Computed values

We ran HISS on AcAgOSe (space group P4/nmm) ((110) plane strained biaxially by +0.5%) and found that its calculated smallest direct gap is 2.379 eV. We ran HSE on Mg3N2 (space group P63/mmc) and found that its calculated smallest direct gap is 2.534 eV. As measured, Mg3N2 (Ia-3) has a band gap of 2.8 eV. We ran HSE on BaCaSe2 (space group P63/mmc) and found that its calculated smallest direct gap is 3.351 eV. We ran DD-RSH-CAM on MgCd5S6 (space group Cm) (-1.2% biaxial strain in the (010) plane) and found that its calculated smallest direct gap is 3.032 eV. We ran HSE on BaSnO2 (space group Pmmn) and found that its calculated smallest direct gap is 2.232 eV. We ran TPSSh on MgZn5Te6 (space group P3m1) ((10-10) plane strained biaxially by -1.6%) and found that its calculated smallest direct gap is 2.122 eV. When ordered Cd0.75Mg0.25O (space group Pmmm) is calculated with mBEEF, the calculated smallest direct gap is 0.561 eV. We ran GGA-PBEsol on InGaAl6N8 (space group P3m1) and found that its calculated smallest direct gap is 1.166 eV. We ran HSE on ordered CdS0.2Te0.8 (space group I-4m2) and found that its calculated smallest direct gap is 1.452 eV. When BaAl2SiSe6 (space group P1) ((010) plane strained biaxially by -1.2%) is calculated with evGW0@PBEsol, the calculated smallest direct gap is 3.649 eV. When KPN2 (space group Fd-3m) is calculated with TASK, the calculated smallest direct gap is 4.704 eV. We ran DD-PBE0 on ScAlN2 (space group P4/mmm) (at 6 GPa) and found that its calculated smallest direct gap is 1.308 eV. We ran HSE on TiSn2O6 (space group P-31m) and found that its calculated smallest direct gap is 4.256 eV. We ran r²SCAN on MgCdSi2Sb4 (space group I-4) and found that its calculated smallest direct gap is 1.016 eV. We ran GW (G0W0@r2SCAN) on Cu2MgSiSe2Te2 (space group C2) and found that its calculated smallest direct gap is 1.547 eV. We ran GFN1-xTB (tight binding) on 3R-WS2 (space group R3m) (+4.5% shear deformation between [1-100] and [11-20]) and found that its calculated smallest direct gap is 1.931 eV. In experiments on unstrained WS2 (3R, R3m), the smallest direct gap is 2.06 eV (77 K, A exciton transition energy, exciton binding not added). We ran DD-PBE0 on orthorhombic SiS2 (-2.25% uniaxial strain parallel to [010]) and found that its calculated smallest direct gap is 4.836 eV. We ran HSE on MgCdSeS (space group P1) and found that its calculated smallest direct gap is 2.419 eV. When MgB2GeO6 (space group R-3) is calculated with AM05, the calculated smallest direct gap is 4.804 eV. We ran HSE on LaCuO2 (space group Pmma) and found that its calculated smallest direct gap is 2.114 eV and its hole mass (harmonic mean over directions) is 0.991 m_e. When RbVBr6 (space group C2/m) is calculated with HSE, the calculated smallest direct gap is 1.383 eV and the hole mass (harmonic mean over directions) is 1.683 m_e. When Mg2NF (space group I41/amd) (at 10 GPa) is calculated with HSE, the calculated smallest direct gap is 4.011 eV. We ran HSE12 on InAl3BAs5 (space group R3m) and found that its calculated smallest direct gap is 0.493 eV. We ran GGA-PBEsol on alpha-GeTe and found that its calculated smallest direct gap is 0.523 eV.